| crystal | symmetry | system | expt. | functional | remark | result |
|---|---|---|---|---|---|---|
| δ′-NbN | - | uniaxial strain ∥ [0001]: +1% | unstrained NbN (P63/mmc): volume = 10.55 Å³/atom (diffraction) | MACE-MPA-0 (machine-learned potential) | - | volume 10.9 Å³ per atom |
| hexagonal Hf2Al3C4 | P6_3/mmc, No. 194 | shear strain of +3.6% between the [0001] and [1-100] directions | - | MACE-MPA-0 (machine-learned potential) | - | energy relative to the unstrained cell 6.380 meV/atom; shear stress 4.791 GPa |
| BN | Fm-3m | - | - | GGA-PBE | doubtful: it includes the strain energy of another functional's geometry | energy relative to the P63/mmc structure 1811 meV/atom |
| rhombohedral ScAl3O6 | R3, No. 146 | lattice fixed to that of ScGa3O6 | - | GGA-PBE | - | calculated smallest direct gap 4.498 eV |
| MnP-type PtSi | - | (100) plane strained biaxially by +3% | - | GGA-PBEsol | - | longest distance from Pt to its first shell of neighbours 3.002 Å; strain normal to the (100) plane -2.457 % |
| trigonal LiCu3Sn2 | P-3m1, No. 164 | - | - | revTPSS | - | density of states within about 0.4 eV of the Fermi level 0.373 states/eV per atom |
| Mo3SnS8 | - | atomically thin sheet | - | LDA | doubtful: it includes the strain energy of another functional's geometry | formation energy -0.63 eV per atom |
| tetragonal SnP | - | - | - | GGA-PBEsol | - | formation energy -0.08 eV per atom |
| tetragonal Pb2ScTe3F | I4mm, No. 107 | pressurized to 3 GPa | - | GGA-PBE | - | lattice constant a 5.466 Å; density 6.685 g/cm³; mean distance to the nearest neighbour 2.537 Å; mean distance from the Pb site to its first shell of neighbours 3.074 Å |
| trigonal AuAlO2 | P3m1, No. 156 | - | - | GGA-PBE | doubtful: it relaxed to a cell whose proportions differ from the given one's by over 8% | volume 14.3 Å³ per atom |
| SnSSe | - | sheet, +4.8% biaxial strain in its plane | - | GGA-PBEsol | - | mean distance to the nearest neighbour 2.676 Å; height between the outermost atoms 2.933 Å; shortest distance from S to its first shell of neighbours 2.648 Å; longest distance from S to its first shell of neighbours 2.648 Å |
| tetragonal ordered Sn0.2Si0.3Ge0.5 | I-4m2, No. 119 | (100) plane strained biaxially by -1.5% | - | WC | - | energy relative to the unstrained cell 4.879 meV/atom; mean in-plane stress, positive in tension -2.070 GPa |
| trigonal ordered Ga0.5Al0.5As0.5Sb0.5 | P3m1, No. 156 | uniaxial strain ∥ [0001]: +1.6% | - | PET-OMAD-S (machine-learned potential) | - | lowest optical phonon at the zone centre (negative if imaginary) 55.56 cm⁻¹ |
| monoclinic ordered AlTa0.5Nb0.5O4 | Cm, No. 8 | (001) plane strained biaxially by +1.5% | - | WC | - | volume 12.1 Å³ per atom |
| hexagonal WSeTe | P6_3mc, No. 186 | (0001) plane strained biaxially by -2.25%, remaining dimensions unchanged | - | LDA | - | energy relative to the unstrained cell 15.90 meV/atom; mean in-plane stress, positive in tension -5.489 GPa |
| rhombohedral ordered In0.5Ga0.5Se0.5Te0.5 | R3m, No. 160 | (0001) plane strained biaxially by +3% | - | PBE+D3(BJ) | - | lattice constant a 4.181 Å; lattice constant c 24.30 Å; density 5.295 g/cm³; mean distance to the nearest neighbour 2.667 Å; shortest distance from Se to its first shell of neighbours 2.698 Å; longest distance from Se to its first shell of neighbours 2.698 Å |
| MnCl3 | - | atomically thin sheet | - | LDA | - | electron affinity 5.94 eV |
| InAl3O6 | R3 | - | - | vdW-DF | - | volume 10.0 Å³ per atom |
| orthorhombic MoCo2Ni | Pmm2, No. 25 | lattice fixed to that of MnCo2Ni | - | RPBE | - | calculated band gap 0.00 eV |
| BiSbSeTe2 | - | atomically thin sheet | - | HSE03 | doubtful | electron affinity 4.30 eV |
| MnCrF4 | Cmmm | - | - | GGA-PBEsol | - | volume 12.5 Å³ per atom |
| tetragonal Sr2LuV2O7 | I4mm, No. 107 | - | - | PBE+U | - | largest spin moment on one atom 1.800 μB |
| Pr2TiAlO6 | R-3 | - | - | LAK | - | calculated band gap 0.00 eV |
| Ga2Al2Sb3As | Amm2 | - | - | GGA-PBE | - | energy relative to the Fmm2 order -0.798 meV/atom |
| CuPt-ordered Ga0.5Al0.5As | - | (0001) plane strained biaxially by +2%, remaining dimensions unchanged | - | PBE+D3(BJ) | - | energy relative to the unstrained cell 9.375 meV/atom; mean in-plane stress, positive in tension 3.166 GPa |
| L10 NiFe | P4/mmm | - | volume = 11.49 Å³/atom (diffraction) | r²SCAN | - | volume 11.2 Å³ per atom |
| CuAu-I-type MnPd | - | - | volume = 14.84 Å³/atom (diffraction) | PET-OMat-S (machine-learned potential) | not the ground state | volume 15.2 Å³ per atom |
| cubic Li2O | Pn-3m, No. 224 | - | - | LDA+U | doubtful: the cell is unstable against strain in DFT | elastic constant C11 50.74 GPa; elastic constant C12 62.14 GPa; elastic constant C44 33.36 GPa |
| monoclinic ordered K1.5Na1.5Cu3As2 | Cm, No. 8 | - | - | GGA-PBEsol | - | calculated smallest direct gap 0.741 eV |
| rhombohedral Li5NCl2 | R-3m, No. 166 | pressurized to 3 GPa | - | HSEsol | - | calculated band gap 2.95 eV |
| Sr2IrO4 | I4/mmm | - | Sr2IrO4 (I41/acd): volume = 13.89 Å³/atom (diffraction) | GGA-PBE | - | volume 14.2 Å³ per atom |
| Zr4Fe6AlSb | P-3m1 | spins ferromagnetic | - | LAK | - | net magnetic moment 0.75 μB per atom |